* 1T-GeS2: HSE06+D3 ΔHf -0.3 eV per atom [experiment: GeS2 (P21/c): formation enthalpy -125 kJ/mol (at 298 K, by fluorine bomb calorimetry)]
* orthorhombic CoReSi3 (Pbcn): r2SCAN meta-GGA V/N 13 Å3/atom
* triclinic WBa3O6 (P-1): r2SCAN+U density 6.93 g/cm^3, decomposition energy ΔEd (compound minus competing phases) 12 meV/atom
* monoclinic NbNaSiO5 (P2_1/c): r2SCAN meta-GGA net magnetization 0.0 μB per atom
* CrVO4-type TiSiO4: HSE06 hybrid DFT net magnetization 0.0 μB per atom
* tetragonal CuPbOSe (I4/mmm): r2SCAN, for the best-conducting or the mean polarisation lowest plasmon energy ħω_p (highest-conductivity or averaged polarization) 1.42 eV
* trigonal AlSiCN(10-11) surface (P3m1): r2SCAN meta-GGA (remark: may be polar) surface energy σ 3.3 J m⁻²
* rhombohedral NbHfCd2O6 (R3): HSE06 hybrid DFT net magnetization 0.0 μB per atom
* LaMgAlS4 (Imma): r2SCAN meta-GGA net magnetization 0.0 μB per atom
* orthorhombic Be5C2N6 (C222): HSE06 hybrid DFT ΔHf -0.3 eV per atom
* monoclinic TeSe (C2/m): r2SCAN+rVV10 hyperbolic bandwidth 0.00 eV, metric chroma (C*) 1, CIELAB L* 95, a* value 0.00, CIE 1976 colour parameter b* 1, smallest principal value of ħω_p 6.59 eV
* hexagonal Rh3Ti2Zr3 (P6_3/mcm): r2SCAN meta-GGA G-modulus 30 GPa, elastic modulus (E) 84 GPa